Crystal & Space group & Case & experimental value & Method & Remark & Result \\
\hline
MoSSe & - & 2D slab & - & GFN1-xTB (tight binding) & - & mean in-plane stiffness (2D Young's modulus) 76.30 N/m \\
tetragonal CsO$_{2}$ & #139 & under biaxial strain of +2% in the (001) plane, other dimensions fixed & - & r2SCAN meta-GGA & - & softest optical mode frequency at q = 0 (negative if unstable) 115.2 cm-1 \\
cubic BiLi$_{3}$ & - & (001) biaxial strain, ε = +2.4% & - & PBE+D3(BJ) & - & average volume per atom 17.7 Å3/atom \\
zinc-blende ZnS & F-43m & - & band gap = 3.8 eV (zincblende, direct) & GW (G0W0 from PBE) & - & computed bandgap energy 3.13 eV \\
ReTe$_{2}$ & - & 2D slab, with the lattice vectors of WTe$_{2}$ & - & GGA-PBE & - & electron work function 3.69 eV \\
monoclinic GaIn$_{2}$ScN$_{4}$ & #8 & at 7.5 GPa & - & GGA-PBE & - & computed bandgap energy 1.22 eV \\
monoclinic MnKSe$_{2}$ & #15 & - & - & GGA-PBEsol & - & average distance from the Mn site to its 4 nearest neighbors 2.333 angstrom \\
cubic perovskite ScLaO$_{3}$ & #221 & - & ScLaO3 (Pnma): volume = 13.31 Å³/atom (diffraction) & GGA-PBE & - & average volume per atom 13.5 Å3/atom \\
14H-SiC & - & - & SiC (phase not stated): formation enthalpy = -65.3 kJ/mol (298 K) & PET-OMAD-S (machine-learned potential) & - & formation energy -0.27 eV atom⁻¹ \\
BaPd2PAs & P4mm & - & - & GGA-PBEsol & - & a-axis length 4.273 angstrom; cell length c 5.691 angstrom; ρ$_{calc}$ 7.288 g/cm3; nearest-neighbor distance averaged over all atoms 2.623 angstrom \\
ordered GeSe$_{0.5}$Te$_{0.5}$ & - & 2D slab & - & LDA+SOC & - & ionization potential (IP) 4.49 eV \\
rhombohedral PdCo$_{3}$Si$_{4}$ & #146 & (10-10) biaxial strain, ε = -2% & - & GFN1-xTB (tight binding) & - & E$_{strained}$ − E$_{unstrained}$ 7.081 meV per atom; half-trace of the in-plane stress tensor (compression negative) -4.725 GPa \\
rock-salt GeC & Fm-3m & - & - & r2SCAN+rVV10 & - & formation energy 1.22 eV atom⁻¹ \\
orthorhombic SbVO$_{4}$ & #65 & with the lattice vectors of SbNbO$_{4}$ & - & HSE03 & - & largest on-site spin moment 1.418 μB \\
GeInSbTe4 & - & nanosheet, on the lattice of GeBiSbTe4 & - & GGA-PBE & doubtful & ionization potential (IP) 5.19 eV \\
Ta6CN2 & P312 & - & - & BLYP & - & average volume per atom 14.0 Å3/atom \\
trigonal Re$_{2}$S$_{2}$SeTe & #156 & - & - & PBE+D3(BJ) & - & formation energy -0.15 eV atom⁻¹ \\
rhombohedral Cu$_{3}$Ni$_{2}$ & #166 & +2% strain applied along the [0001] axis & - & GGA-PBEsol & doubtful & largest on-site spin moment 0.126 μB \\
1T-PtSe2 & P-3m1 & +2.4% biaxial strain in the (0001) plane & - & PBE+D3(BJ) & without LO-TO splitting & highest-frequency Γ mode without LO–TO splitting 209 cm-1 \\
monoclinic Nb$_{2}$O$_{5}$ & #10 & - & Nb2O5 (C2/c): volume = 11.91 Å³/atom (diffraction) & GGA-PBEsol & - & average volume per atom 13.8 Å3/atom \\
rock-salt RbBr & - & - & volume = 40.65 Å³/atom (diffraction) & PBE+D4 & - & average volume per atom 41.9 Å3/atom \\
KFeSiO4 & Pna21 & - & - & r2SCAN meta-GGA & - & largest on-site spin moment 4.060 μB \\
D022 Ga$_{3}$Ta & - & under biaxial strain of +2% in the (001) plane, other dimensions fixed & - & PET-OMAD-S (machine-learned potential) & without LO-TO splitting & highest-frequency Γ mode without LO–TO splitting 193 cm-1 \\
hexagonal ScRbO$_{2}$ & #194 & (0001) biaxial strain, ε = -1.5% & unstrained ScRbO2 (P63/mmc): volume = 14.63 Å³/atom (diffraction) & GGA-PBE & - & average volume per atom 14.7 Å3/atom \\
cubic GaMnPt$_{2}$ & #225 & with the lattice vectors of Co$_{2}$MnGa & - & GGA-PBE & - & density of states N(E) averaged over approximately E$_{F}$ ± 0.2 eV 0.606 states/eV per atom; mean magnitude of the group velocity on the Fermi surface 4.531 10⁵ m/s; spin polarization near the Fermi level -38.11 %; largest on-site spin moment 3.154 μB \\
trigonal ordered Sn$_{0.5}$Si$_{0.5}$C & #156 & +3% strain applied along the [1-100] axis & - & DFT-LDA & - & m$_{h}$* (harmonic average over directions) 0.510 m_0 \\
trigonal ordered Mg$_{0.25}$Zn$_{0.75}$O & #156 & (0001) biaxial strain, ε = -3% & - & PET-MAD-S 1.6 (machine-learned potential) & - & average volume per atom 11.4 Å3/atom \\
trigonal VMoC & #156 & - & - & PET-OMat-S (machine-learned potential) & without LO-TO splitting & highest-frequency Γ mode without LO–TO splitting 652 cm-1 \\
monoclinic VNbHf$_{2}$N$_{4}$ & #12 & -1.6% strain applied along the [010] axis & - & GGA-PBEsol & - & computed bandgap energy 0.00 eV \\
orthorhombic SnTi$_{2}$O$_{6}$ & #21 & - & - & GLLB-SC & - & computed bandgap energy 6.14 eV \\
BiRuO3 & R3m & - & - & MACE-MPA-0 (machine-learned potential) & - & softest optical mode frequency at q = 0 (negative if unstable) 80.49 cm-1 \\
SnW2MoS8 & P3m1 & -3% uniaxial strain along [11-20] & - & r2SCAN+D3(BJ) & - & E$_{strained}$ − E$_{unstrained}$ 11.83 meV per atom; uniaxial stress (tension positive) -6.684 GPa \\